{"compound": "ordered W0.5Mo0.5Se2", "space_group": "Pmmn", "system": "+0.5% equibiaxial strain in (010)", "method": "PBE+D3(BJ)", "average volume per atom [Å^3/atom]": 20.0}
{"compound": "gamma-germanium(IV) nitride", "space_group": "Fd-3m", "method": "PBE", "remark": "without LO-TO splitting", "top zone-centre optical mode [cm^-1]": 796, "experimental value": "highest zone-centre phonon = 854 cm⁻¹ (polycrystal, Raman)"}
{"compound": "Mg2YTaO6", "space_group": "P4/mmm", "method": "PBEsol", "remark": "without LO-TO splitting", "top zone-centre optical mode [cm^-1]": 852}
{"compound": "hexagonal sodium antimonide", "space_group": "P63/mmc", "method": "GW (G0W0@PBE)", "computed E_g (direct) [eV]": 1.037, "experimental value": "band gap = 1.1 eV (hexagonal, n-type photocathode)"}
{"compound": "BaSnO2", "space_group": "P4mm", "method": "LDA", "bulk modulus K [GPa]": 73}
{"compound": "gallium(III) arsenide (GaAs)", "method": "PBE+D3", "Voigt–Reuss–Hill shear modulus [GPa]": 40.59, "modulus of elasticity (Hill average) [GPa]": 101.2, "c11 [GPa]": 103.8, "c12 [GPa]": 47.95, "c44 [GPa]": 52.19, "experimental value": "shear modulus = 46.6 GPa, Young's modulus = 116 GPa, C11 = 119 GPa (300 K), C12 = 53.5 GPa (293 K), C44 = 59.4 GPa (zinc blende, 300 K)"}
{"compound": "Rb2NiTe2", "space_group": "Immm", "method": "r2SCAN+rVV10", "computed E_g [eV]": 0.72}
{"compound": "zinc-blende ZnS", "space_group": "F-43m", "method": "PBEsol", "a [Å]": 5.359, "crystal density [g/cm3]": 4.206, "average nearest-neighbour interatomic distance [Å]": 2.320, "minimum pair distance r_min around Zn sites [Å]": 2.320, "experimental value": "a = 5.411 Å (zincblende, 298 K), density = 4 g/cm³ (sphalerite, natural, 1.18 wt% Fe)"}
{"compound": "CoNiSi", "space_group": "F-43m", "system": "in the unit cell of PtNiSi", "method": "LDA", "density of electronic states g(E) within roughly 0.2 eV on either side of the Fermi level [states/eV per atom]": 1.798, "average Fermi velocity [10⁵ m/s]": 1.759, "near-E_F spin polarization [%]": -67.15, "largest local magnetic moment (spin contribution) [μB]": 1.268}
{"compound": "Cu2SbBi", "space_group": "P-6m2", "method": "LDA", "density of electronic states g(E) within roughly 0.2 eV on either side of the Fermi level [states/eV per atom]": 0.419, "average Fermi velocity [10⁵ m/s]": 8.185}
{"compound": "In2TeS", "space_group": "Fmmm", "system": "-1% biaxial strain in the (100) plane", "method": "PET-MAD-S 1.6 (machine-learned potential)", "average volume per atom [Å^3/atom]": 29.5}
{"compound": "ordered GeSe0.875Te0.125", "space_group": "C2/m", "method": "PET-OMAD-S (machine-learned potential)", "remark": "without LO-TO splitting", "top zone-centre optical mode [cm^-1]": 178}
{"compound": "AuIn2Sn2", "space_group": "I4/mmm", "method": "PET-OMAD-S (machine-learned potential)", "bulk modulus K [GPa]": 54}
{"compound": "ordered Ga0.5Al0.5P", "space_group": "Pmc21", "system": "+2.4% uniaxial strain parallel to [001]", "method": "r2SCAN", "mean electronic dielectric constant ε_∞": 8.342, "n_avg (long-wavelength limit, mean over directions)": 2.888}
{"compound": "arsenic (As)", "space_group": "Cmce", "system": "at 2 gigapascals", "method": "r2SCAN+rVV10", "density of electronic states g(E) within roughly 0.4 eV on either side of the Fermi level [states/eV per atom]": 0.107}
{"compound": "Bi2Se3", "space_group": "Pnma", "system": "at 3 GPa", "method": "LDA", "average volume per atom [Å^3/atom]": 25.0, "experimental value": "Bi2Se3 (Pnma) at ambient pressure: volume = 28.11 Å³/atom (diffraction)"}
{"compound": "ordered TaAs0.5P0.5", "space_group": "Imm2", "method": "optB88-vdW", "density of electronic states g(E) within roughly 0.2 eV on either side of the Fermi level [states/eV per atom]": 0.135}
{"compound": "wurtzite cadmium selenide", "space_group": "P63mc", "system": "+2.4% equibiaxial strain in (0001)", "method": "PBE", "direction-averaged hole mass m_h (harmonic mean) [m0]": 0.146, "energy difference ΔE with respect to the unstrained lattice [meV per atom]": 7.408, "average in-plane stress (tensile positive) [GPa]": 1.759, "experimental value": "unstrained CdSe (P63mc): hole mass = 0.6 m_e"}
{"compound": "YScSi2O7", "space_group": "C2", "system": "+2.4% equibiaxial strain in (001)", "method": "r2SCAN", "electron band mass [m0]": 2.08}
{"compound": "Ti2MoCu3", "space_group": "P3m1", "method": "LDA", "density of electronic states g(E) within roughly 0.2 eV on either side of the Fermi level [states/eV per atom]": 0.953}
{"compound": "Fe3PdPt3Ni5", "space_group": "Pmmm", "method": "LDA", "magnetic moment [μ_B/atom]": 1.12}
{"compound": "ZnCd2F2Br4", "space_group": "P4/mmm", "method": "PBEsol+U", "average volume per atom [Å^3/atom]": 26.8}
{"compound": "WMoO6", "system": "sheet, -1.5% biaxial strain in its plane", "method": "PBE", "remark": "doubtful", "ionization potential [eV]": 8.11}
{"compound": "W3MoSe3Te5", "space_group": "Pm", "method": "r2SCAN+D3(BJ)", "average volume per atom [Å^3/atom]": 24.2}